| Compound | Space group | Theory | Result | measured |
|---|---|---|---|---|
| ZnSn<sub>5</sub>Se<sub>5</sub>Te | No. 25 | r2SCAN meta-GGA | volume per atom 27.8 Å³ per atom | - |
| AgInAl5 | P4/mmm | HISS+SOC | mean density of states in a window of roughly ±0.2 eV centred on E<sub>F</sub> 0.239 states/eV per atom | - |
| La<sub>2</sub>MgTe<sub>4</sub> | No. 166 | r2SCAN+D3(BJ) | volume per atom 35.5 Å³ per atom | - |
| Na<sub>2</sub>H<sub>4</sub>InO<sub>4</sub>I | No. 129 | SevenNet-l3i5+D3(BJ) (machine-learned potential) | lowest optical phonon frequency at Γ (imaginary shown as negative) 56.42 cm-1 | - |
| YPO<sub>4</sub> | No. 141 | HSE06 hybrid DFT | volume per atom 10.0 Å³ per atom | volume 11.90 Å³/atom (diffraction) |
| VCu<sub>3</sub>Se<sub>4</sub> | No. 44 | DFT (PBEsol) | volume per atom 20.0 Å³ per atom | - |
| TiLa<sub>2</sub>MgO<sub>6</sub> | No. 148 | HSE06 hybrid DFT | calculated minimum direct energy gap 4.996 eV | - |
| SrAu2P2 | I4/mmm | HSE06 hybrid DFT | E<sub>f</sub> -0.45 eV atom⁻¹ | - |